{"formula": "thortveitite (scandium disilicate)", "sg": "C2/m, #12", "xc": "MACE-MPA-0 (machine-learned potential)", "volume [Å³/atom]": 11.9, "experimental value": "volume = 11.47 Å³/atom (diffraction)"}
{"formula": "SbVBr8", "sg": "P2", "case": "-3% biaxial strain in the (010) plane", "xc": "PBE+D3(BJ)", "volume [Å³/atom]": 29.5}
{"formula": "TiRuIr₂O₈", "sg": "Cmm2, #35", "case": "ε_[010] = +1.6%, uniaxial", "xc": "SevenNet-0 (machine-learned potential)", "volume [Å³/atom]": 11.0}
{"formula": "ordered Hf₀.₂₅Zr₀.₇₅O₂", "sg": "I4̄2m, #121", "xc": "r²SCAN", "volume [Å³/atom]": 11.2}
{"formula": "TaCoAl₂", "sg": "Fmmm, #69", "case": "ε_[010] = -0.8%, uniaxial", "xc": "GGA-PBEsol", "volume [Å³/atom]": 14.3}
{"formula": "CoCuGe2", "sg": "Pmn21", "xc": "GGA-PBE", "volume [Å³/atom]": 14.2}
{"formula": "chalcopyrite-type zinc tin phosphide", "case": "ε_[001] = +3%, uniaxial", "xc": "GGA-PBEsol", "volume [Å³/atom]": 22.5}
{"formula": "SnGeSiN4", "sg": "Pm", "xc": "PET-OMAD-S (machine-learned potential)", "volume [Å³/atom]": 13.0}